Experiment gives unstrained ZnCdSe2 (alloy, F-43m) a band gap of 2.1 eV (experimental value quoted from Adachi's 2009 compilation). We ran r²SCAN on ZnCdSe2 [P3m1] (+1.2% biaxial strain in the (0001) plane) and found that its computed band gap is 1.17 eV. When tetragonal Th3Si2 [P4/mbm, #127] is calculated with r²SCAN (remark: without LO-TO splitting), the highest zone-center phonon is 325 cm-1. When SrTiO3 [P4mm] (+1.6% biaxial strain in the (001) plane) is calculated with GGA-PBE (remark: doubtful), the hole mass (harmonic mean over directions) is 1.208 m_e. We ran LDA on Hf2ZrC2N [P3m1] (+2.4% biaxial strain in the (0001) plane, other dimensions held) and found that its density of states within about 0.2 eV of the Fermi level is 0.180 states/eV per atom. In experiments on Ti (P63/mmc), the bulk modulus is 105.1 GPa (isothermal). We ran GGA-PBE on alpha-Ti [P63/mmc] and found that its bulk modulus is 116 GPa. When monoclinic LuY2LaO6 [Pm, #6] (+6.75% shear strain between [001] and [010]) is calculated with GGA-PBEsol, the hole mass (harmonic mean over directions) is 1.089 m_e, the energy relative to the unstrained cell is 10.11 meV/atom and the shear stress is 3.486 GPa. As measured, Si (Fd-3m) has a = 5.43 Å (diamond, 300 K) and a density of 2.33 g/cm³ (bulk). We ran GGA-PBEsol on elemental silicon and found that its lattice constant a is 5.436 Å, its density is 2.323 g/cm³ and its mean distance to the nearest neighbour is 2.354 Å. When hexagonal TiSiC2 [P63mc, #186] is calculated with GGA-PBE, the lowest optical phonon at the zone centre (negative if imaginary) is 81.90 cm⁻¹. We ran r²SCAN on Nb2CAs MAX phase [P63/mmc, #194] (-1.2% biaxial strain in the (0001) plane) and found that its volume is 14.2 Å³/atom. When TaS2 (2H, P63/mmc) is measured, the highest zone-centre phonon is 400 cm⁻¹ (Raman spectroscopy). When rhombohedral tantalum(IV) sulfide [R-3m, #166] is calculated with vdW-DF2 (remark: without LO-TO splitting), the highest zone-center phonon is 342 cm-1. We ran GGA-PBE on NiAs-type ferrous sulfide (on the lattice of FeSe) and found that its magnetic moment is 1.48 μB/atom. When monoclinic Ca4PNbS8 [C2/m, #12] is calculated with PET-MAD-S 1.6 (machine-learned potential), the lowest optical phonon at the zone centre (negative if imaginary) is -267.4 cm⁻¹. When hexagonal VWS2Se2 [P-6m2, #187] is calculated with optB88-vdW (remark: doubtful: it includes the strain energy of another functional's geometry), the formation energy is -0.79 eV/atom. When KTiHf2O6 [Amm2] is calculated with GGA-PBEsol, the largest spin moment on one atom is 0.871 μB. When antifluorite Be2Si (+1% biaxial strain in the (001) plane) is calculated with GGA-PBEsol, the density of states within about 0.2 eV of the Fermi level is 0.134 states/eV per atom, the energy relative to the unstrained cell is 0.634 meV/atom and the mean in-plane stress, positive in tension is 1.111 GPa. When 2H-indium(III) arsenide (+0.5% biaxial strain in the (11-20) plane) is calculated with GFN1-xTB (tight binding), the lowest optical phonon at the zone centre (negative if imaginary) is 16.33 cm⁻¹.